| Formula | Space group | Case | Functional | Remark | Result | expt. |
|---|---|---|---|---|---|---|
| Mg2GeSiN4 | I-4 | at 10 GPa | HSE06@PBE | - | calculated smallest direct gap 4.871 eV | - |
| KTlBr2 | P-3m1 | - | hybrid DFT (HSE06) | - | calculated band gap 3.96 eV | - |
| wurtzite AlN | P63mc | -3% biaxial strain in the (11-20) plane | SevenNet-l3i5+D3(BJ) (machine-learned potential) | - | volume 10.0 Å³/atom | unstrained AlN (P63mc): volume 10.43 Å³/atom (diffraction) |
| Au2CuSn3 | P6_3/mmc | - | DFT-PBEsol | - | density of states within about 0.4 eV of the Fermi level 0.340 states/eV per atom | - |
| lanthanum aluminum germanide (LaAlGe) | I4_1md | -0.75% uniaxial strain along [110] | PET-OMat-S (machine-learned potential) | - | volume 23.5 Å³/atom | unstrained LaAlGe (I41md): volume 23.23 Å³/atom (diffraction) |
| stishovite (silicon(IV) oxide) | P4_2/mnm | - | DFT (r2SCAN) | - | volume 7.8 Å³/atom | volume 7.79 Å³/atom (diffraction) |
| Li2TaSbO6 | R3 | +3% shear strain between [0001] and [11-20] | DFT-PBEsol | - | lowest optical phonon at the zone centre (negative if imaginary) 164.8 cm⁻¹; mean electronic relative permittivity 4.640; long-wavelength refractive index (mean over directions) 2.154 | - |
| VSeTe | - | 2D slab, on the lattice of MoSeTe | hybrid DFT (HSE06) | - | net magnetic moment 0.33 μB/atom | - |
| As2Te2S | R3m | - | rev-vdW-DF2 | - | lowest optical phonon at the zone centre (negative if imaginary) -30.70 cm⁻¹ | - |
| LuPd2 | I4/mmm | - | DFT (LDA) | doubtful: it includes the strain energy of another functional's geometry | formation energy -0.73 eV/atom | - |
| ordered NaBr0.75Cl0.25 | Pm-3m | at 1.5 GPa | rev-vdW-DF2 | - | volume 23.8 Å³/atom | - |
| MoVS3Se | P3m1 | - | PBE+D3(BJ) | - | formation energy -0.92 eV/atom | - |
| Rh2Ni3Al10 | P4/mmm | - | DFT-PBEsol | - | lattice constant a 4.170 Å; lattice constant c 13.45 Å; density 4.627 g/cm³; mean distance to the nearest neighbour 2.474 Å; shortest distance from Ni to its first shell of neighbours 2.448 Å; longest distance from Ni to its first shell of neighbours 2.707 Å | - |
| ordered Ta0.5Nb0.5C | Imma | - | MACE-MPA-0 (machine-learned potential) | - | formation energy -0.59 eV/atom | - |
| c-boron nitride | - | -1.6% biaxial strain in the (001) plane | DFT-PBE | - | static dielectric constant 6.8 | unstrained BN (zincblende, F-43m): static permittivity 7.1 |
| BaTaO3 | Pm-3m | +3% biaxial strain in the (111) plane | DFT-PBE | - | density of states within about 0.2 eV of the Fermi level 0.257 states/eV per atom; energy relative to the unstrained cell 20.15 meV/atom; mean in-plane stress, positive in tension 7.949 GPa | - |
| ordered ZnS0.5Se0.5 | P-4m2 | +0.75% biaxial strain in the (001) plane | Stillinger-Weber (force field) | - | energy relative to the unstrained cell 0.760 meV/atom; mean in-plane stress, positive in tension 0.755 GPa | - |
| rock salt carborundum | - | - | LAK | doubtful: it includes the strain energy of another functional's geometry | formation energy 0.62 eV/atom | SiC (phase not stated): formation enthalpy -65.3 kJ/mol (298 K, marked uncertain) |
| InYO3 | P3m1 | - | DFT-PBEsol | - | volume 12.8 Å³/atom | InYO3 (P63cm): volume 13.86 Å³/atom (diffraction) |
| TaMoCo6 | P4/mmm | - | SevenNet-0 (machine-learned potential) | - | bulk modulus 241 GPa | - |
| CaMgCl4 | C2/m | C2/m order with 67% unlike pairs | SevenNet-0 (machine-learned potential) | doubtful: it includes the strain energy of another functional's geometry | energy relative to the P-3m1 order -16.41 meV/atom | - |
| hexagonal tungstic oxide | P6/mmm | - | DFT-PBEsol | - | volume 15.1 Å³/atom | volume 14.99 Å³/atom (diffraction) |
| TmFe2SiC | Cmcm | - | DFT-PBE | - | lattice constant a 3.700 Å; lattice constant b 10.39 Å; lattice constant c 6.687 Å | - |
| InNaO | P4/mmm | -0.75% biaxial strain in the (001) plane | PBE+SOC | - | density of states within about 0.2 eV of the Fermi level 0.222 states/eV per atom; mean Fermi velocity 5.262 10⁵ m/s | - |
| Mn2AuAl | Pmmm | +0.75% biaxial strain in the (001) plane | DFT-PBEsol | - | calculated band gap 0.00 eV | - |
| collapsed tetragonal LaFe2As2 | - | - | MACE-MPA-0 (machine-learned potential) | without LO-TO splitting | highest zone-center phonon frequency 287 cm-1 | - |
| AuAlTeSe | Pmm2 | at 6 GPa | r2SCAN+D3(BJ) | - | volume 21.7 Å³/atom | - |
| W2MoTaN4 | P3m1 | -3.6% uniaxial strain along [1-100] | DFT-PBEsol | - | density of states within about 0.2 eV of the Fermi level 0.310 states/eV per atom; energy relative to the unstrained cell 24.16 meV/atom; uniaxial stress, positive in tension -21.80 GPa | - |
| Pt3NiGeSi3 | Pm | - | DFT-PBE | doubtful: it includes the strain energy of another functional's geometry | formation energy -0.55 eV/atom | - |
| LaAgOTe | P3m1 | - | DFT-PBEsol | - | volume 25.1 Å³/atom | - |
| GeSi2 | P3m1 | on the lattice of SnSi2 | CHGNet 0.3.0 (machine-learned potential) | - | bulk modulus 65 GPa | - |
| La2Ag2Ge3O10 | I4/mmm | - | DFT (LDA) | - | volume 11.6 Å³/atom | - |